DFT results

rhombohedral SbI3 in R-3, -0.5% biaxial strain in the (0001) plane by LDA -> theoretical bandgap 1.95 eV; vs measured: unstrained SbI3 (R-3): band gap 2.1 eV (single crystal, 295 K, optical absorption)
L10 NiFe in P4/mmm, -1.5% uniaxial strain along [001] by GGA-PBE -> mean transverse normal strain 0.500 %
Pb₃ZrTi₂O₉ in No. 99 by GGA-PBEsol -> cell parameter a 3.951 Å, lattice parameter c 12.60 Å, crystal density 8.046 g/cm^3, average distance from each atom to its closest neighbor 2.040 Å
Cr₃Se₄, isolated sheet, uniaxially strained by +2% along a shortest lattice vector, transverse dimensions unchanged by GGA-PBEsol -> work function 5.17 eV
cubic BaTiO3 in Pm-3m, started as Pm-3m by GGA-PBEsol -> crystal density 6.181 g/cm^3, average distance from each atom to its closest neighbor 2.150 Å, cell parameter a 3.972 Å, d_min(Ti–any atom) 1.986 Å; vs measured: density 6 g/cm³ (cubic perovskite, approximate), a = 4.012 Å (cubic perovskite, above 200 C)
HfTa₄C₂N₃ in No. 160, under an applied pressure of 8 GPa by LDA -> theoretical bandgap 0.00 eV
Sc₂InGaO₆ in No. 164, ε_biax = +2% in the (0001) plane by r²SCAN0 -> theoretical minimum direct band gap 4.524 eV
ThB₆ in No. 221, ε_biax = +1.6% in the (001) plane by r²SCAN -> cell volume per atom 10.2 A^3/atom; vs measured: unstrained ThB6 (Pm-3m): volume 9.80 Å³/atom (diffraction)
CaSnO₂S in No. 123 by SevenNet-0 (machine-learned potential) (remark: without LO-TO splitting) -> highest Γ-point phonon frequency 650 1/cm
gamma-Si₃N₄ in No. 227 by HSE06@PBE -> theoretical minimum direct band gap 4.767 eV; vs measured: band gap 4.8 eV (cubic spinel, powder, soft X-ray absorption and emission spectroscopy)
InN in No. 216 by GFN1-xTB (tight binding) -> Hill shear modulus 30.69 GPa, aggregate Young's modulus Y (VRH) 81.34 GPa, E − EWZ -9.43 meV per atom, νH 0.325, empirical Vickers hardness estimate 4.634 GPa, speed of sound (longitudinal, polycrystalline) 4.392 km s⁻¹; vs measured: InN (P63mc): Vickers hardness 11.2 GPa
BN in No. 42, ε_biax = -2.4% in the (010) plane by LDA (VWN) -> theoretical minimum direct band gap 4.537 eV; vs measured: BN (hexagonal (layered), P63/mmc): smallest direct gap 6.42 eV (film, 300 K, photocurrent excitation spectroscopy)
Hg₂SSe in No. 115, uniaxial strain ∥ [001]: -0.5% by GGA-PBEsol -> cell parameter a 4.262 Å, lattice parameter c 5.991 Å, crystal density 7.814 g/cm^3, average distance from each atom to its closest neighbor 2.584 Å, shortest Se–neighbor distance in the first coordination shell 2.649 Å, distance from Se to its farthest first-shell neighbor 2.649 Å
In₄Se₃S in No. 156 by r²SCAN+D4 (remark: doubtful: it includes the strain energy of another functional's geometry) -> ΔHf -0.68 eV/atom
α-BiB3O6 in C2 by LAK -> theoretical minimum direct band gap 4.769 eV
Sc₂O₃ in No. 167, under an applied pressure of 4 GPa by r²SCANh -> theoretical bandgap 5.76 eV; vs measured: Sc2O3 (bixbyite, Ia-3) at ambient pressure: band gap 6.3 eV
TaSbO₅ in No. 107, under an applied pressure of 7.5 GPa by GGA-PBEsol -> relative change in volume ΔV/V0 -5.753 %
AuPdAl4 in Cccm by PET-OMat-S (machine-learned potential) -> bulk modulus K 109 GPa
GeSiO₄ in No. 65, uniaxial [100] strain of +1.5%, laterally clamped by GW (G0W0@PBE) -> theoretical bandgap 4.86 eV
MgIn in No. 123 by PW91 -> density of electronic states g(E) within roughly 0.2 eV on either side of the Fermi level 0.415 states/eV per atom, ⟨vF⟩ 12.59 10⁵ m/s
Ge₄SSe₂Te in No. 6, uniaxial strain ∥ [010]: +3% by LDA -> reciprocal of the direction-averaged inverse hole effective mass 0.313 m_0
Sn2GeSiO8 in Cmmm by GGA-PBEsol -> transverse elastic wave velocity in the polycrystal 4.327 km s⁻¹, Debye characteristic temperature from elastic data 658.5 K
Zn2CdWO6 in Imm2 by LDA+U (remark: doubtful) -> reciprocal of the direction-averaged inverse hole effective mass 1.247 m_0
NiSe₂ in No. 205, ε_biax = +3% in the (111) plane by GGA-PBE -> theoretical bandgap 0.00 eV
Sm-123 (Ba₂SmCu₃O₇), -3% biaxial (001) strain at constant perpendicular cell length by GGA-PBEsol -> net magnetic moment μ 0.35 μ_B/atom
Cd₄ZnS₂Te₃ in No. 160 by PET-OMat-S (machine-learned potential) (remark: without LO-TO splitting) -> highest Γ-point phonon frequency 270 1/cm
SrCl₂ in No. 58 by r²SCAN -> crystal density 2.666 g/cm^3, average distance from each atom to its closest neighbor 2.897 Å, cell parameter a 6.607 Å, b 6.681 Å, lattice parameter c 4.473 Å, average nearest-neighbor distance at the 6-coordinate Sr site 2.903 Å; vs measured: SrCl2 (fluorite, Fm-3m): density 3.052 g/cm³ (300 K, X-ray density)
SrBaHf₂O₆ in No. 123 by MACE-MPA-0 (machine-learned potential) -> ΔHf -3.53 eV/atom
Mg₄ZrTiO₈ in No. 12, uniaxial [001] strain of +4.5%, laterally clamped by rigid-ion Morse (force field) -> E_strain 20.38 meV per atom, tension-positive uniaxial stress 11.97 GPa
stannite-type Cu₂ZnSnSe₄ by HSE -> theoretical bandgap 0.48 eV; vs measured: Cu2ZnSnSe4 (I-4): band gap 1.0 eV
Ca2OBr2 in Cmmm by HSE06@PBE -> theoretical bandgap 4.52 eV
rutile TiO₂ in No. 136, ε_biax = +3% in the (001) plane by GFN1-xTB (tight binding) (remark: doubtful) -> electron effective mass m* 1.18 m_0; vs measured: unstrained TiO2 (anatase, I41/amd): electron mass 1 m_e (single crystal)